Computed values

ZnBi2F12 in P-1 / LDA / average electron effective mass: 0.73 m_0
Ti5Ga2C3 in R-3m, Zn at the Ga position (ZnGa), 1 in every 8 substituted / r2SCAN / lattice parameter a: 3.073 Å / lattice parameter c: 47.50 Å / average distance from the impurity site to the 12 nearest atoms: 2.952 Å / change in average atomic volume: 0.087 %
SrRu2O6 in P-31m, (11-20) surface, 5.2 Å film / HSEsol / calculated band gap: 0.91 eV; vs observed: bulk SrRu2O6 (P-31m): band gap = 0.4 eV (single crystal, 10 K, Ru L3 RIXS)
SrLaAuIn in F-43m, Lu substituting for La, 1 in 8 / r2SCAN / substitution energy E_sub: 0.39 eV
NbCo5 in Cmmm, (1 0 0) slab, 7.1 Å slab / HSE06 / calculated band gap: 0.00 eV
LiO2Cl in P4_2/ncm, freestanding sheet, N = 2 layers / r2SCAN / harmonic mean of the directional hole effective masses: 3.267 m_0
Pd5AuIn6 in P2/m, (0 0 1) slab, 14.0 Å slab / PBEsol / mean nearest-neighbour distance: 2.769 Å / film thickness (nucleus to nucleus): 11.99 Å / shortest nearest-neighbor distance: 2.699 Å
Cu2SnCl6 in R-3 / r2SCAN+D3(BJ) / volume: 22.6 A^3/atom
Cd3Zn3SeTe5 in P1 / HSE06 / calculated widest band gap in the vicinity of the Fermi level: 1.242 eV / calculated energy of the lowest unoccupied state relative to the highest occupied state: 1.242 eV
Al2Mo4W in R3m / PET-OMat-S (machine-learned potential) / speed of sound (shear waves, polycrystal): 2.818 km/s / elastic Debye temperature θ_D: 375.9 K
NbCr4Ga in F-43m, Sn substituting for Ga, 1 in 4 / r2SCAN / average DOS within approximately ±0.4 eV of the Fermi level: 0.565 states/eV per atom
NiAl2 in C2/m, (1 0 0) slab, 12.8 Å slab / EAM (force field) / surface energy γ: 1.26 J/m2